DFT results

Calculations on orthorhombic Ni9CoFeMn in Amm2, No. 38 with DFT-PBEsol yield a volume of 10.6 Å³ per atom.
Calculations on trigonal Zn3SSeTe in P3m1, No. 156 with MACE-MPA-0 (machine-learned potential) yield a volume of 24.4 Å³ per atom.
With MACE-MPA-0 (machine-learned potential), we obtain for tetragonal Pt2NCl in P-4m2, No. 115 a volume of 16.0 Å³ per atom.
With PET-OMat-S (machine-learned potential), we obtain for α-nickel(II) sulfide (-1.5% uniaxial strain along [1-100]) a volume of 13.3 Å³ per atom. In experiments on unstrained NiS (P63/mmc), the volume is 13.71 Å³/atom (300 K, diffraction).
With DFT-PBE, we obtain for In4P3As in Amm2 a volume of 27.2 Å³ per atom.
With PBEsol+D3(BJ), we obtain for AgBr in F-43m a volume of 27.9 Å³ per atom. Experimentally, AgBr (Fm-3m) has a volume of 24.07 Å³/atom (diffraction).
With GFN1-xTB (tight binding), we obtain for CuPt-ordered Ga0.5Al0.5As a volume of 22.8 Å³ per atom.
With RPBE, we obtain for hexagonal AgRu in P-6m2, No. 187 a volume of 16.4 Å³ per atom.
With DFT-r2SCAN, we obtain for tetragonal ordered W0.75Mo0.25O3 in I4mm, No. 107 a volume of 14.0 Å³ per atom.
Calculations on Rb2PtI6 in Fm-3m with DFT-PBEsol yield a volume of 38.4 Å³ per atom. As measured, it has a volume of 39.20 Å³/atom (diffraction).
Calculations on tetragonal Ni2YSi2 in I4/mmm, No. 139 with PW91 yield a volume of 15.1 Å³ per atom. In experiments on Ni2YSi2 (I4/mmm), the volume is 14.97 Å³/atom (diffraction).
Calculations on monoclinic Tl3AsSe2S in Cm, No. 8 (-0.8% uniaxial strain along [001]) with DFT-PBE yield a volume of 31.0 Å³ per atom.